First-principles data

Mg6Ag2Ga [P-3m1], neutral Ag-on-Mg antisite (next to 4 Ag, 3 Ga and 7 Mg), 36-atom cell; OFR2; density of electronic states g(E) within roughly 0.4 eV on either side of the Fermi level: 0.296 states/eV per atom
HfZr2N [Cmc21]; HSE06; density of electronic states g(E) within roughly 0.4 eV on either side of the Fermi level: 0.455 states/eV per atom
Y2PdGa [P4/mmm], substitutional Si on the Ga site (Si_{Ga}), 1/8 substitution; r2SCAN; density of electronic states g(E) within roughly 0.4 eV on either side of the Fermi level: 0.528 states/eV per atom
Mn3Ge [P6_3/mmc]; LDA; density of electronic states g(E) within roughly 0.4 eV on either side of the Fermi level: 1.297 states/eV per atom; spin polarization near the Fermi level: 40.08 %; largest local spin magnetic moment μ_spin: 1.215 μ_B [expt.: ordered moment 2.5 μB (for Mn, roughly, at 100 K, by neutron diffraction, on a powder)]
Ti6AlAs2 [P31m]; optB88-vdW; density of electronic states g(E) within roughly 0.4 eV on either side of the Fermi level: 0.649 states/eV per atom
FePtPdNi5 [Amm2], substitutional Au on the Pt site (Au_{Pt}), 1/4 substitution; r2SCAN; density of electronic states g(E) within roughly 0.4 eV on either side of the Fermi level: 0.903 states/eV per atom; net spin magnetisation per cell: 30.13 μ_B; largest local spin magnetic moment μ_spin: 3.285 μ_B
Zr4Ag [I4/mmm]; HSE03; density of electronic states g(E) within roughly 0.4 eV on either side of the Fermi level: 0.876 states/eV per atom
Nb13Pd3 [Amm2], Mo substituting for Nb (site 5 of 7), 1 in 26; HSE06; density of electronic states g(E) within roughly 0.4 eV on either side of the Fermi level: 0.677 states/eV per atom
V3Al [Pm-3n], substitutional As on the Al site (As_{Al}), x_As = 25%; PBEsol; density of electronic states g(E) within roughly 0.4 eV on either side of the Fermi level: 1.357 states/eV per atom; net spin magnetisation per cell: 0.000 μ_B; largest local spin magnetic moment μ_spin: 0.000 μ_B
perovskite LaNiO3 [R-3c], substitutional Te on the Ni site (Te_{Ni}), x_Te = 12.5%; r2SCAN; density of electronic states g(E) within roughly 0.4 eV on either side of the Fermi level: 0.095 states/eV per atom; spin polarization near the Fermi level: 97.90 %; net spin magnetisation per cell: 10 μ_B; largest local spin magnetic moment μ_spin: 1.353 μ_B
Ba2CaBiO6 [R-3], substitutional Na on the Ca site (Na_{Ca}), 1/4 substitution; HSE06; density of electronic states g(E) within roughly 0.4 eV on either side of the Fermi level: 0.735 states/eV per atom
Ti4TaRu3Cu2 [Cm], neutral Cu on the Ru site (Cu_{Ru}) (site 1 of 3), 30-atom host supercell; r²SCAN+SOC; density of electronic states g(E) within roughly 0.4 eV on either side of the Fermi level: 0.661 states/eV per atom